First-principles data

compound, space group, case, theory, remark, result, lab value
orthorhombic CaZrO3, Pnma, +1.6% uniaxial strain along [010], WC, -, volume per atom 12.9 Å3/atom, unstrained CaZrO3 (Pnma): volume 12.87 Å³/atom (diffraction)
C2H9N4O4As, Cc, -, SevenNet-0+D3(BJ) (machine-learned potential), -, formation enthalpy -0.67 eV atom⁻¹, -
Cu2FeSiSe4, Pmn21, -, MACE-MPA-0 (machine-learned potential), not the ground state; without LO-TO splitting, highest-frequency Γ mode without LO–TO splitting 351 cm^-1, -
rhombohedral graphite (C), R-3m, "+1% uniaxial strain along [11-20], other dimensions held", r2SCAN+rVV10, -, R(589 nm) 27.40 %; real part of the complex refractive index at 589 nm 2.526; imaginary part of the refractive index at 589 nm 1.218; real part of the complex refractive index at 193 nm 0.849; imaginary part of the refractive index at 193 nm 0.597, "unstrained C (diamond, Fd-3m): refractive index 2.42 (visible light)"
MnAg4Sn, R3m, -, BEEF-vdW, -, magnetic moment 0.00 μB/atom, -
NaKRbP, P63mc, -, DFT-HSE06, -, calculated smallest valence-to-conduction band gap at the same k-point 0.907 eV; median photon energy of the optical transitions 3.714 eV, -
C4H8N10O8, P-1, +1.5% biaxial strain in the (001) plane, PET-OMAD-S+D3(BJ) (machine-learned potential), -, volume per atom 9.8 Å3/atom, "unstrained C4H8N10O8 (P-1): volume 9.79 Å³/atom (296 K, diffraction)"
Ga4SbSe3, I4/mmm, -, r2SCAN+SOC, -, calculated band gap 0.00 eV, -
Al2Ta5C3, R-3m, -, PET-OMat-S (machine-learned potential), -, volume per atom 13.9 Å3/atom, -
PtRhV4, F-43m, -, PET-OMat-S (machine-learned potential), -, formation enthalpy -0.26 eV atom⁻¹, -
Al4CuRu2, R-3m, -, DFT-PBEsol, -, volume per atom 14.1 Å3/atom, -
Ni5Ir4Ru, P3m1, -, DFT-PBEsol, -, magnetic moment 0.22 μB/atom, -